Computed values

TASK predicts that LaH2Br (space group No. 166) (shear strain of +2.25% between the [11-20] and [0001] directions) has a CBM effective mass of 2.51 m_e. BLYP predicts that caesium iodate (space group No. 160) (-1.6% (0001) biaxial strain) has a calculated electronic band gap of 2.53 eV. When unstrained CsIO3 (R3m) is measured, the band gap is 4.2 eV (powder). evGW0@r2SCAN gives inverse perovskite Sr3GeO (space group No. 62) (remark: doubtful: the k-mesh, or the interpolation on it, may be too coarse) a calculated electronic band gap of 0.83 eV. r2SCAN+SOC gives Pt6Ag2Zn (space group Fmmm) (+3.6% biaxial strain in the (001) plane) a mean density of states in a window of roughly ±0.2 eV centred on E_F of 0.861 states/eV per atom. Tersoff (force field) gives ST12 germanium a K_0 of 33 GPa. In experiments on Ge (P43212), the bulk modulus is 76 GPa (Ge-III, st12, pressure derivative fixed at 5, compression). PBEsol gives Al3SiCP2N (space group No. 6) (Pm configuration, 46% heteroatomic pairs) a mean density of states in a window of roughly ±0.4 eV centred on E_F of 0.072 states/eV per atom and an energy difference ΔE with respect to the Pm arrangement having 62% dissimilar-atom pairs of 88.81 meV per atom. PBEsol predicts that VNi5 (space group No. 12) has a Debye temperature Θ_D from the average sound velocity of 519.7 K. HISS gives Ag3Zn8 (space group No. 12) a mean density of states in a window of roughly ±0.4 eV centred on E_F of 0.197 states/eV per atom. HSE06 predicts that Nb2MoO8 (space group Cmm2) (+1% biaxial strain in the (001) plane) (remark: doubtful: two programs disagree under PBEsol) has a total energy per atom referenced to zero strain of 4.070 meV per atom. MGGAC gives K2Al2S3Te (space group C2) a calculated electronic band gap of 4.69 eV. PBEsol predicts that Rb3NaAu2Bi2 (space group No. 6) has a ΔE_f of -0.35 eV/atom. r²SCAN gives TiMo5 (space group Cmmm) (on the lattice of HfMo5) a calculated electronic band gap of 0.00 eV.